DFT results

Calculations on a (110) slab of Al3PSb2 [Cmc21] (12.5 Å thick film) with DFT (PBEsol) yield a calculated band gap of 1.20 eV.

With vdW-DF, we obtain for a 2D sheet of C3PbSi3Sn (remark: doubtful) a density of states within about 0.4 eV of the Fermi level of 0.205 states/eV per atom.

Calculations on the neutral Ti vacancy in N2TiZr [R-3m] (calculated in a cell of 28 atoms) with DFT (PBE) yield a mean outward shift of the defect site's first shell of neighbours of 0.111 Å and a largest shift of a host atom of 0.120 Å.

With Stillinger-Weber (force field), we obtain for CdHg4Se4Te [Imm2] a volume of 29.2 Å³ per atom.

Calculations on a (100) slab of AsNbSi [P4/nmm] (8.7 Å thick film) with DFT (PBEsol) yield a surface energy of 2.10 J/m².

With DFT (PBEsol), we obtain for a Ge atom occupying a Ga lattice site (9-fold site) in Ga6Mn2Zr3 [Pmmn] (4.17% Ge-doped) a lattice constant a of 5.332 Å, a lattice constant b of 8.655 Å, a lattice constant c of 7.621 Å, a mean distance from the doped site to its 9 nearest neighbours of 2.720 Å and a change in volume per atom of -0.072 %.

With PET-MAD-S 1.6+D3(BJ) (machine-learned potential), we obtain for wurtzite HgSe a volume of 29.3 Å³ per atom. In experiments on HgSe (F-43m), the volume is 27.98 Å³/atom (diffraction).

With HSE06@PBE, we obtain for a (100) slab of MgO2Zn [Pmn21] (4.9 Å thick film) an electron affinity of 3.14 eV.

Calculations on rhombohedral F3Fe (at a (0001) biaxial strain of +1.5%) with r2SCAN meta-GGA yield a largest spin moment on one atom of 4.007 μB. When unstrained F3Fe (rhombohedral, R-3c) is measured, the ordered moment is 4.45 μB (for Fe, neutron diffraction).

Calculations on a (001) thin film of Al2CuMg (~14 Å thick) with DFT (PBE) yield a calculated band gap of 0.00 eV.

With rev-vdW-DF2, we obtain for a Te atom occupying an I lattice site in BiISe [Pnma] (site fraction 1/8) a substitution energy of 1.83 eV.

With PET-OMAD-S (machine-learned potential), we obtain for the neutral Pb vacancy in β-LiPb [Pm-3m] (32-atom supercell, Pb-rich conditions) a formation energy of 0.65 eV.

Calculations on the (11-20) surface of SnCd2Se2Te [P3m1] (4.2 Å film) with DFT (PBE) yield a calculated smallest direct gap of 2.095 eV.

Calculations on MgSe4SnZn [Aem2] with PET-MAD-S 1.6 (machine-learned potential) yield a volume of 27.2 Å³ per atom.

With HSE06@PBE, we obtain for a 2D sheet of 4H-S2Sn [P63mc] (1L nanosheet) a calculated smallest direct gap of 2.667 eV. In experiments on bulk S2Sn (CdI2 type, P-3m1), the smallest direct gap is 2.88 eV (single crystal, forbidden direct transitions, optical absorption).

With DFT (PBE), we obtain for a Bi atom occupying a Ge lattice site in Cd2GeO6Sn [R3] (site fraction 1/4) a lattice constant a of 5.538 Å, a lattice constant c of 14.04 Å, a mean distance from the doped site to its 6 nearest neighbours of 2.182 Å and a change in volume per atom of 5.172 %.